monoclinic Ag5Ni2Sb2O10 (space group C2/m) by r2SCAN+U → enthalpy of formation -1.0 eV per atom
orthorhombic Sr2RhH5 (space group Pmn2_1) by r2SCAN+rVV10 → enthalpy of formation -0.7 eV per atom
Ca3Rh4CdIn2 (space group P-1), no spin by r2SCAN → enthalpy of formation -0.5 eV per atom
BaRuSbF (space group P4/nmm) by r2SCAN → enthalpy of formation -1.9 eV per atom
orthorhombic LiBC2O6 (space group Pnn2) by PBE0 → enthalpy of formation -1.7 eV per atom
monoclinic KAsSe2 (space group Cc) by r2SCAN+rVV10 → enthalpy of formation -0.7 eV per atom
monoclinic K2Mg3Sn3O10 (space group C2/m), spin-restricted by r2SCAN → enthalpy of formation -2.1 eV per atom
cubic Ba2YbTaO6 (space group Fm-3m) by r2SCAN → enthalpy of formation -3.4 eV per atom
KH4Cl5 (space group I41/a) by r2SCAN → enthalpy of formation -0.9 eV per atom
FeNiAl2 (space group Fm-3m) by PBE → enthalpy of formation -0.5 eV per atom; vs experiment: AlFe0.5Ni0.5 (alloy, Pm-3m): formation enthalpy -89 kJ/mol (high-temperature direct synthesis calorimetry)
tetragonal BaLa2Mn4Si4 (space group I4/mmm) by r2SCAN → enthalpy of formation -0.5 eV per atom
cubic thorium(IV) selenide (space group Fm-3m) by r2SCAN+rVV10 → enthalpy of formation -2.0 eV per atom